{"compound": "orthorhombic Ag3Sn", "system": "(100) facet, thickness t = 7.1 Å", "method": "PBE+D3", "remark": "doubtful: it includes the strain energy of another functional's geometry", "surface energy [J/m2]": 1.08}
{"compound": "Ga6PN5", "space_group": "P31m", "method": "PBEsol", "hole mass (harmonic mean over directions) [m_e]": 0.395, "shear modulus (Hill average) [GPa]": 90.75, "Young's modulus (Hill average) [GPa]": 229.2, "highest zone-centre vibration of the computed cell [cm⁻¹]": 646.4, "energy of mixing from GaN and GaP in the P63mc structure [meV/atom]": 103.6, "Poisson's ratio (Hill average)": 0.263}
{"compound": "Cd3MgZn2O6", "space_group": "No. 157", "system": "(10-10) facet, thickness t = 15.2 Å", "method": "PBEsol", "electron affinity [eV]": 5.09}
{"compound": "ZrPtGe2", "space_group": "No. 31", "method": "PET-OMAD-S (machine-learned potential)", "shear modulus (Hill average) [GPa]": 19.94, "Young's modulus (Hill average) [GPa]": 56.72, "Poisson's ratio (Hill average)": 0.423, "longitudinal speed of sound in a polycrystal [km/s]": 3.794, "transverse speed of sound in a polycrystal [km/s]": 1.389, "elastic Debye temperature [K]": 181.4}
{"compound": "TiWAlSn3", "space_group": "No. 9", "method": "PBEsol+SOC", "remark": "doubtful: it includes the strain energy of another functional's geometry", "formation energy [eV/atom]": -0.05}
{"compound": "filled skutterudite LaFe4Sb12", "system": "cobalt atom occupying an iron lattice site (Co_Fe), with 12.5% cobalt", "method": "PBEsol", "net spin moment of the cell [μB]": 0.306, "largest spin moment on one atom [μB]": 0.092}
{"compound": "CoPtSi2", "space_group": "No. 26", "system": "gold atom occupying a platinum lattice site (Au_Pt), with 25% gold", "method": "r²SCAN", "density of states within about 0.4 eV of the Fermi level [states/eV per atom]": 0.240}
{"compound": "Al3InP4", "space_group": "No. 215", "method": "MACE-MPA-0 (machine-learned potential)", "energy of mixing from InP and AlP in the F-43m structure [meV/atom]": 9.815}
{"compound": "Ta2AsP", "space_group": "No. 7", "method": "optB88-vdW", "computed band gap [eV]": 0.00}
{"compound": "SnGeSi10", "space_group": "Pm", "method": "r²SCAN", "volume [Å³/atom]": 21.3}
{"compound": "CaCrO4", "space_group": "No. 141", "method": "RPBE", "volume [Å³/atom]": 14.7, "experiment": "volume 13.89 Å³/atom (diffraction)"}
{"compound": "TiGeSi", "space_group": "No. 22", "method": "SevenNet-l3i5 (machine-learned potential)", "formation energy [eV/atom]": -0.49}
{"compound": "Zr2AlN", "space_group": "No. 194", "system": "neutral zirconium vacancy (V_Zr), 32-atom host supercell, chemical potentials taken from the elemental phases", "method": "r²SCAN", "remark": "doubtful: it includes the strain energy of another functional's geometry", "formation energy [eV]": 3.62}
{"compound": "In4Ga2TeSe5", "space_group": "No. 8", "system": "free-standing 2D crystal, 2-layer slab", "method": "PBE+D3(BJ)", "cleavage energy [J/m2]": 0.32}
{"compound": "ScBS2O", "space_group": "No. 9", "method": "MACE-MPA-0 (machine-learned potential)", "volume [Å³/atom]": 15.0}
{"compound": "AlB3N4", "space_group": "No. 8", "method": "r²SCAN", "computed widest gap near the Fermi level [eV]": 5.288, "computed gap between filled and empty levels [eV]": 5.288}
{"compound": "B2S2Te", "space_group": "No. 164", "system": "free-standing 2D crystal, thickness 1 layer", "method": "PBE+D3(BJ)", "remark": "doubtful: differences from other cells or methods may come from unequal k-meshes, smearings or other settings", "density of states within about 0.2 eV of the Fermi level [states/eV per atom]": 0.327}
{"compound": "PdNiGe", "space_group": "P4/nmm", "system": "(001) surface, 6.3 Å film", "method": "PBE", "surface energy [J/m2]": 1.03}
{"compound": "ScAlN2", "space_group": "No. 166", "method": "PET-OMat-S (machine-learned potential)", "formation energy [eV/atom]": -1.54}
{"compound": "NbS", "space_group": "P-6m2", "system": "Ta substituting for Nb, 5.56% Ta", "method": "r²SCAN", "density of states within about 0.4 eV of the Fermi level [states/eV per atom]": 0.581}
{"compound": "ZrTiN2", "space_group": "No. 123", "system": "(110) facet, thickness t = 8.8 Å", "method": "LDA (VWN)", "remark": "doubtful: it includes the strain energy of another functional's geometry", "surface energy [J/m2]": 1.67}
{"compound": "GeSiO4", "space_group": "No. 20", "system": "(110) facet, thickness t = 5.0 Å", "method": "WC", "electron affinity [eV]": 4.31}
{"compound": "δ′-NbN", "space_group": "No. 194", "system": "(10-10) facet, thickness t = 7.7 Å", "method": "r²SCAN", "density of states within about 0.2 eV of the Fermi level [states/eV per atom]": 0.395}
{"compound": "K4PtNiH4", "space_group": "No. 123", "method": "PET-OMat-S+D3(BJ) (machine-learned potential)", "volume [Å³/atom]": 19.1}
{"compound": "Ba2HfZrO6", "space_group": "No. 123", "method": "PBE+D3(BJ)", "elastic constant C44 [GPa]": 88.10}
{"compound": "Hf2ZrS5Te", "space_group": "No. 8", "method": "PBE+D3(BJ)", "volume [Å³/atom]": 23.2}
{"compound": "Ga2Al2P3As", "space_group": "No. 8", "method": "r²SCAN", "volume [Å³/atom]": 21.0}
{"compound": "cubic SrTiO3", "method": "HSE06", "computed band gap [eV]": 3.34, "experiment": "band gap 3.2 eV (298 K)"}
{"compound": "In6P3Sb2As", "space_group": "No. 8", "system": "(010) facet, thickness t = 6.5 Å", "method": "PBEsol", "computed band gap [eV]": 0.45}
{"compound": "alpha-quartz SiO2", "space_group": "No. 152", "system": "(0001) facet, thickness t = 7.4 Å", "method": "r²SCAN", "electron affinity [eV]": 4.82, "experiment": "SiO2 (amorphous): electron affinity 0.9 eV (300 K, approximate)"}
{"compound": "Y4O4TeSe", "space_group": "No. 65", "method": "MACE-MPA-0 (machine-learned potential)", "bulk modulus [GPa]": 71}
{"compound": "wurtzite SiGe", "method": "PET-OMAD-S (machine-learned potential)", "shear modulus (Hill average) [GPa]": 47.14, "Young's modulus (Hill average) [GPa]": 117.4, "elastic constant C11 [GPa]": 143.6, "elastic constant C12 [GPa]": 50.17, "elastic constant C13 [GPa]": 34.60, "elastic constant C33 [GPa]": 166.8}